First-principles data

| compound | symmetry | case | theory | remark | highest zone-center phonon frequency [cm-1] | measured |
|---|---|---|---|---|---|---|
| tetragonal tungsten(VI) oxide | P4/ncc, no. 130 | under uniaxial strain of -3% in the [110] direction | PET-OMAD-S (machine-learned potential) | without LO-TO splitting | 1057 | - |
| LiBaZnF6 | P312 | - | HSE06 hybrid DFT | without LO-TO splitting | 441 | - |
| GaCl2I | C2/m | at 3 GPa | optPBE-vdW | without LO-TO splitting | 396 | - |
| Sn₅STe₄ | C2/m, no. 12 | - | DFT (PBEsol) | without LO-TO splitting | 153 | - |
| CdZn₄S₄Te | R3m, no. 160 | - | DFT (PBEsol) | without LO-TO splitting | 333 | - |
| magnesium boron nitride (Mg₃BN₃) | P4/mmm, no. 123 | under 15 GPa pressure | r2SCAN meta-GGA | without LO-TO splitting | 1855 | - |
| Sc3GeSe2 | Immm | +1.5% uniaxial strain along [100] | MACE-MPA-0 (machine-learned potential) | without LO-TO splitting | 231 | - |
| 2H-niobium disulfide | - | shear strain of +6.75% between the [1-100] and [0001] directions | rev-vdW-DF2 | without LO-TO splitting | 400 | unstrained NbS2 (3-layer polytype, R3m): highest zone-centre phonon 450 cm⁻¹ (Raman spectroscopy) |
| Na₂LiTlI₄ | Cmmm, no. 65 | (010) in-plane biaxial strain of +0.5% | DFT-LDA | without LO-TO splitting | 206 | - |
| BaSrCuAg | F-43m, no. 216 | - | HISS | without LO-TO splitting | 106 | - |
| Pb₂GeSe₂Te | P3m1, no. 156 | at the lattice parameters of Pb₂SnSe₂Te | r2SCAN meta-GGA | without LO-TO splitting | 156 | - |
| In3Al2As5 | Imm2 | - | r2SCAN meta-GGA | without LO-TO splitting | 348 | - |
| Zr5NbAu2 | P-4m2 | - | r2SCAN meta-GGA | without LO-TO splitting | 257 | - |
| CdGa₄Bi₄Se | R3m, no. 160 | - | r2SCAN meta-GGA | without LO-TO splitting | 223 | - |
| MgTiRhGa | F-43m, no. 216 | - | PET-OMAD-S+D3(BJ) (machine-learned potential) | without LO-TO splitting | 349 | - |
| NbWTi₂Si₄ | Pmm2, no. 25 | - | DFT (PBEsol) | without LO-TO splitting | 427 | - |
| Mg4Mn4Si3Ge | I4mm | +1.5% uniaxial strain along [110], other dimensions held | r2SCAN meta-GGA | not the ground state; doubtful: the cells may be in different spin or electronic states, so their differences needn't come from the stated change; without LO-TO splitting | 349 | - |
| CaMgAsBr | P4/nmm, no. 129 | - | r2SCAN meta-GGA | without LO-TO splitting | 284 | - |
| Sc₃Sb₂ | R-3m, no. 166 | - | DFT (PBEsol) | without LO-TO splitting | 287 | - |
| In₂B₅N₆P | R3m, no. 160 | - | DFT (PBEsol) | without LO-TO splitting | 1239 | - |
| Sr₂CuO₄ | I4/mmm, no. 139 | under 4 GPa pressure | PET-MAD-S 1.6 (machine-learned potential) | without LO-TO splitting | 602 | - |
| Pb₂Sb₂O₄BrCl | Amm2, no. 38 | under uniaxial strain of -1.6% in the [001] direction | r2SCAN meta-GGA | without LO-TO splitting | 568 | - |
| BaMgAg | P-6m2, no. 187 | - | HSE06 hybrid DFT | without LO-TO splitting | 186 | - |
| osmium disilicide (OsSi₂) | Fm-3m, no. 225 | at the lattice parameters of FeSi₂ | AM05 | without LO-TO splitting | 428 | - |
| lead metaniobate (PbNb₂O₆) | C2/m, no. 12 | biaxially strained by +3% in the (001) plane, cell otherwise fixed | HSE06 hybrid DFT | without LO-TO splitting | 851 | - |
| RuZn₃ | Pmmm, no. 47 | - | DFT (PBEsol) | without LO-TO splitting | 231 | - |
| TaVGa₂ | Amm2, no. 38 | (001) in-plane biaxial strain of +0.8% | HSE06 hybrid DFT | without LO-TO splitting | 309 | - |
| MoBr₆ | R-3, no. 148 | under 8 GPa pressure | rVV10 | without LO-TO splitting | 246 | - |
| HfZnBi | I4/mmm, no. 139 | - | DFT (PBEsol) | without LO-TO splitting | 174 | - |
| rutile vanadium dioxide | - | under 2.5 GPa pressure | PET-OMat-S (machine-learned potential) | doubtful: it relaxed to a cell whose proportions differ from the given one's by over 8%; without LO-TO splitting | 780 | VO2 (low-temperature phase, P21/c) at ambient pressure: highest zone-centre phonon 710 cm⁻¹ (infrared-active, E perpendicular to a_m, infrared spectroscopy) |
| CaCo₂SiSb | I4mm, no. 107 | (001) in-plane biaxial strain of -1.2% | MACE-MPA-0 (machine-learned potential) | without LO-TO splitting | 338 | - |
| PdTe2 | P-3m1 | -2.25% uniaxial strain along [0001], other dimensions held | PET-OMat-S (machine-learned potential) | without LO-TO splitting | 178 | - |